Simulation summary

Q: What does PET-OMAD-S (machine-learned potential) give for ringwoodite (Mg2SiO4) (uniaxial strain ∥ [001]: +0.8%)?
A: The volume is 9.5 Å^3/atom.
Measurements on unstrained Mg2SiO4 (Fd-3m) find a volume of 9.36 Å³/atom (diffraction).

Task: estimate the MACE-MPA-0 (machine-learned potential) result for RuB2 (Pmmn).
Answer: volume 8.9 Å^3/atom
When RuB2 (Pmmn) is measured, the volume is 8.97 Å³/atom (diffraction).

Task: estimate the r2SCAN result for hcp Zn (P63/mmc, #194).
Answer: volume 14.3 Å^3/atom
In the lab, Zn (P63/mmc) shows a volume of 15.21 Å³/atom (diffraction).

Task: estimate the LDA result for CdCl2-type CdBr2 (uniaxial strain ∥ [11-20]: +3%).
Answer: volume 27.2 Å^3/atom

Q: What does PET-OMAD-S (machine-learned potential) give for cubic LuH2?
A: The volume is 10.2 Å^3/atom.
Experimentally, it has a volume of 10.62 Å³/atom (diffraction).

Q: What does LDA give for cubic SrF2 (Fm-3m)?
A: The volume is 15.2 Å^3/atom.
Measurements on it find a volume of 16.26 Å³/atom (diffraction).

Task: estimate the r2SCAN result for Al2ScYN4 (P4mm, #99).
Answer: volume 11.1 Å^3/atom

Task: estimate the PBEsol result for L12 Al3Sc (Pm-3m, #221) (at 5 GPa).
Answer: volume 16.1 Å^3/atom

Task: estimate the PBE result for rhombohedral Sb.
Answer: volume 32.5 Å^3/atom
When it is measured, the volume is 30.14 Å³/atom (diffraction).

Task: estimate the PET-OMAD-S (machine-learned potential) result for BiLa2 (I4/mmm, #139).
Answer: volume 33.1 Å^3/atom

Q: What does r2SCAN give for SiGe (P-6m2, #187) (under biaxial strain of -2.4% in the (10-10) plane)?
A: The volume is 20.5 Å^3/atom.

Task: estimate the PBEsol result for tetragonal Cu2BaS2 (under biaxial strain of -3% in the (001) plane).
Answer: volume 17.7 Å^3/atom
Measurements on unstrained Cu2BaS2 (Pnma) find a volume of 19.51 Å³/atom (diffraction).